Calculated properties

r²SCAN gives C14H14NiO16 (P-1) a magnetic moment of 0.04 μB per atom.

PBEsol predicts that Au8In2Sb (C2/m) has a calculated band gap of 0.00 eV.

PET-OMat-S (machine-learned potential) predicts that Pb2CdSn2S5 (R-3m) has a shear modulus (Hill average) of 8.85 GPa, a Young's modulus (Hill average) of 25.21 GPa, an elastic constant C11 of 68.20 GPa, an elastic constant C12 of 52.61 GPa, an elastic constant C13 of 44.01 GPa and an elastic constant C33 of 80.01 GPa.

rVV10 predicts that WSn2S6 (R-3) has a volume of 22.7 Å³ per atom.

r²SCAN+rVV10 predicts that Sn5Te6 (R-3m) has a density of states within about 0.4 eV of the Fermi level of 0.416 states/eV per atom.

r²SCAN predicts that Ti5Al (Cmmm) (-1.6% biaxial strain parallel to (001)) (remark: doubtful: the average over energy may be far from the value at the Fermi level itself, and can even change the other way) has a density of states within about 0.2 eV of the Fermi level of 1.192 states/eV per atom.

HSE06 gives InN (F-43m) (at 15 GPa) a calculated band gap of 0.84 eV. As measured, InN (zincblende, F-43m) at ambient pressure has a band gap of 0.61 eV (direct).

PBEsol predicts that InGa4N5 (Cm) has a hole mass (harmonic mean over directions) of 0.302 m_e.

HSE06 gives A15 Ti3Ir (under uniaxial strain of -1% in the [001] direction) a density of states within about 0.2 eV of the Fermi level of 0.787 states/eV per atom, an energy relative to the unstrained cell of -0.781 meV/atom and a uniaxial stress, positive in tension of 1.260 GPa.

PBEsol predicts that ordered Ta0.2Nb0.8N (R-3m) (under 4.5 GPa) has a volume of 10.4 Å³ per atom.

PBEsol predicts that ZnY2SiN4 (I-42m) has a formation energy of -1.05 eV per atom.

r²SCAN+rVV10 gives SbInSeTe2 (R3m) (remark: doubtful: it includes the strain energy of another functional's geometry) a formation energy of -0.33 eV per atom.

PET-MAD-S 1.6 (machine-learned potential) gives In2Ga3As2Sb3 (R3m) an elastic constant C44 of 23.99 GPa, a Poisson's ratio (Hill average) of 0.272, a Vickers hardness (empirical estimate) of 4.053 GPa, a longitudinal speed of sound in a polycrystal of 3.947 km/s, a transverse speed of sound in a polycrystal of 2.208 km/s and an elastic Debye temperature of 238.8 K.

vdW-DF-C09 gives RuPt (P4/mmm) (+3.38% shear strain between [001] and [100]) a lowest optical phonon at the zone centre (negative if imaginary) of 148.0 cm⁻¹.

LDA gives germanium tetrahydride (I-43m) (under 1 GPa) an electron effective mass of 0.69 electron masses.

HSE06+D3 predicts that C5H5FBrN (P21/m) has a volume of 12.5 Å³ per atom.

PBEsol gives cubic SrNbO3 (-0.8% biaxial strain parallel to (111)) a volume of 12.9 Å³ per atom. When unstrained SrNbO3 (Pnma) is measured, the volume is 13.07 Å³/atom (diffraction).

PET-OMat-S (machine-learned potential) gives PrFe2C2 (I4/mmm) a lowest optical phonon at the zone centre (negative if imaginary) of 104.6 cm⁻¹.

r²SCAN+D4 gives C10H6F6N2O2 (P-1) (under 4 GPa) a volume of 8.4 Å³ per atom. Measurements on C10H6F6N2O2 (P-1) at ambient pressure find a volume of 10.64 Å³/atom (294 K, diffraction).

rVV10 gives Si2H2Cl4 (P21/c) a volume of 22.3 Å³ per atom.

SCAN+rVV10 gives ordered SnS0.5Te0.5 (P4/mmm) a reflectance at 589 nm of 68.84 %, a refractive index at 589 nm of 4.038, an extinction coefficient at 589 nm of 5.144, a refractive index at 193 nm of 1.163 and an extinction coefficient at 193 nm of 1.437.

PBEsol predicts that CaCoPdGe2 (I-4m2) has a bulk modulus of 98 GPa.

PBEsol+DMFT predicts that Ru6Cd5P (Immm) (at 10 GPa) has a largest lasting moment of a d shell in the paramagnet of 0.398 μB, a largest instantaneous moment of a d shell of 1.551 μB and a mass enhancement of the quasiparticles of 1.359.

MACE-MPA-0 (machine-learned potential) predicts that DyCoAl2 (Cmcm) has a lowest optical phonon at the zone centre (negative if imaginary) of 80.96 cm⁻¹.